Computed values

Task: estimate the HSE06 hybrid DFT result for Cu2NaSbS4 (space group I-42m, #121).
Answer: calculated minimum direct band gap 1.63 eV, volumetric mass density 3.77 g/cm³ and formation energy ΔE_cp relative to the most competing phases 14 meV atom⁻¹

Task: estimate the HSE06 hybrid DFT result for rock-salt AgF (space group Fm-3m).
Answer: calculated minimum direct band gap 3.05 eV
Measurements on it find a smallest direct gap of 4.63 eV (single crystal, direct transition at zone centre).

Task: estimate the HSE06 hybrid DFT result for Mo3Li4O11 (space group C2, #5).
Answer: calculated minimum direct band gap 4.97 eV

Q: What does HSE06 hybrid DFT give for Ga3Se2S (space group P3m1, #156)?
A: The calculated minimum direct band gap is 2.17 eV.

Task: estimate the r2SCAN meta-GGA result for Mg2Al4Te3S5 (space group P1).
Answer: calculated minimum direct band gap 2.94 eV

Q: What does HSE06 hybrid DFT give for Ca2MgWO6 (space group P21/c)?
A: The calculated minimum direct band gap is 4.96 eV.

Task: estimate the HSE06 hybrid DFT result for CsTlF2 (space group R-3m).
Answer: calculated minimum direct band gap 4.91 eV

Q: What does r2SCANh give for LiKS (space group P4/nmm, #129)?
A: The calculated minimum direct band gap is 4.35 eV, the volumetric mass density is 2.01 g/cm³ and the formation energy ΔE_cp relative to the most competing phases is -41 meV atom⁻¹.

Task: estimate the HSE06 hybrid DFT result for NaBi(BO3)2 (space group R-3c).
Answer: calculated minimum direct band gap 3.65 eV

Task: estimate the HSE06 hybrid DFT result for PbBrCl (space group Pnma).
Answer: calculated minimum direct band gap 4.55 eV

Task: estimate the r2SCAN meta-GGA result for Cu5O10P2 (space group P-1, #2).
Answer: calculated minimum direct band gap 1.10 eV

Task: estimate the DFT (PBE) result for GdLiSiO4 (space group I-4, #82).
Answer: calculated minimum direct band gap 2.60 eV

Q: What does HSE06 hybrid DFT give for Na8ZrO6 (space group R-3)?
A: The calculated minimum direct band gap is 4.47 eV.

Task: estimate the HSE06+D3 result for Bi2O2IBr (space group P4/nmm).
Answer: calculated minimum direct band gap 2.83 eV and volumetric mass density 8.40 g/cm³

Q: What does HSE06 hybrid DFT give for apatite-type V3Pb5O12Cl?
A: The calculated minimum direct band gap is 3.98 eV.
Experimentally, V3Pb5O12Cl (P63/m) has a band gap of 2.99 eV (powder, diffuse reflectance).

Task: estimate the HSE06 hybrid DFT result for BaHfSe3 (space group Pnma).
Answer: calculated minimum direct band gap 1.62 eV

Q: What does HSEsol give for NbLiI2Br4 (space group P1, #1)?
A: The calculated minimum direct band gap is 1.73 eV and the volumetric mass density is 4.34 g/cm³.

Task: estimate the HSE06 hybrid DFT result for B4CO4 (space group Cc, #9).
Answer: calculated minimum direct band gap 8.56 eV

Q: What does HSE06 hybrid DFT give for Li5ON (space group R3m)?
A: The calculated minimum direct band gap is 3.78 eV and the volumetric mass density is 1.89 g/cm³.

Q: What does HSE06 hybrid DFT give for calcium iodide (space group P-3m1, #164)?
A: The calculated minimum direct band gap is 5.20 eV.

Q: What does r2SCAN meta-GGA give for KAg2F6 (space group Aea2)?
A: The calculated minimum direct band gap is 0.68 eV.

Q: What does r2SCAN+rVV10 give for YScSe3 (space group Fddd)?
A: The calculated minimum direct band gap is 1.13 eV.

Q: What does DFT (PBE) give for TaAcO4 (space group I41/a, #88)?
A: The calculated minimum direct band gap is 4.90 eV.

Task: estimate the r2SCANh result for Ga2CuPN4 (space group I-4, #82).
Answer: calculated minimum direct band gap 2.47 eV and volumetric mass density 5.83 g/cm³

Task: estimate the HSE06 hybrid DFT result for Tb2(O2)3 (space group R-3c) (remark: 4f levels left out).
Answer: calculated minimum direct band gap 5.81 eV

Q: What does HSE06 hybrid DFT give for Al2BaPo4 (space group P4/nbm, #125)?
A: The calculated minimum direct band gap is 1.52 eV.

Q: What does HSE06 hybrid DFT give for K2PoO3 (space group P63, #173)?
A: The calculated minimum direct band gap is 5.11 eV.

Task: estimate the HSE06 hybrid DFT result for SnTlF3 (space group Cm, #8).
Answer: calculated minimum direct band gap 4.14 eV

Q: What does HSE06 hybrid DFT give for CoF3 (space group I4/mcm)?
A: The calculated minimum direct band gap is 4.08 eV and the volumetric mass density is 3.49 g/cm³.
Experiment gives CoF3 (R-3c) a density of 3.89 g/cm³ (293 K).

Task: estimate the HSE06 hybrid DFT result for PtSeS (space group P3m1, #156).
Answer: calculated minimum direct band gap 1.23 eV

Task: estimate the HSE06 hybrid DFT result for ScLiGe2O6 (space group R3, #146).
Answer: calculated minimum direct band gap 6.61 eV

Task: estimate the r2SCAN meta-GGA result for lithium chloride (space group P63/mmc, #194) (no spin).
Answer: calculated minimum direct band gap 6.60 eV
Experiment gives LiCl (rock salt, Fm-3m) a band gap of 9.4 eV (mostly low-temperature values).